First-principles data

HfNb4C5 (R-3m, No. 166), (0001)-plane biaxial strain: -1.2%
functional: GGA-PBE
volume: 11.3 Å³ per atom

Sr2HfGeO6 (Fm-3m, No. 225)
functional: PBEsol+U
volume: 12.3 Å³ per atom

Al5P2As3 (I-4m2, No. 119), -1% uniaxial strain parallel to [100]
functional: GFN1-xTB (tight binding)
volume: 21.4 Å³ per atom

Ca3SbN (Pm-3m, No. 221), -1% uniaxial strain parallel to [110]
functional: PW91
volume: 22.8 Å³ per atom
experimental value: unstrained Ca3SbN (Pm-3m): volume = 22.87 Å³/atom (diffraction)

sinoite (Si2N2O)
functional: MACE-MPA-0 (machine-learned potential)
volume: 12.2 Å³ per atom
experimental value: volume = 11.82 Å³/atom (diffraction)

WSi2 (Fm-3m, No. 225)
functional: optB88-vdW
volume: 17.3 Å³ per atom
experimental value: WSi2 (I4/mmm): volume = 13.48 Å³/atom (diffraction)

PtS2 (P-3m1, No. 164)
functional: LDA
volume: 16.5 Å³ per atom
experimental value: volume = 18.26 Å³/atom (diffraction)

SiGe (P3m1, No. 156), (11-20)-plane biaxial strain: -1.5%
functional: GFN1-xTB (tight binding)
volume: 22.7 Å³ per atom

Ga2InAl2N5 (R3m), -2% biaxial strain in the (0001) plane
functional: LDA
volume: 9.1 Å³ per atom

LaAl2Ge2 (P-3m1, No. 164), (0001)-plane biaxial strain: +0.75%
functional: GGA-PBE
volume: 23.2 Å³ per atom
experimental value: unstrained LaAl2Ge2 (P-3m1): volume = 22.43 Å³/atom (diffraction)

TiMoN2 (Cc, No. 9), (100)-plane biaxial strain: -0.75%
functional: r²SCAN
volume: 9.8 Å³ per atom

ScTe (P63/mmc, No. 194)
functional: AM05
volume: 24.7 Å³ per atom
experimental value: volume = 24.71 Å³/atom (293 K, diffraction)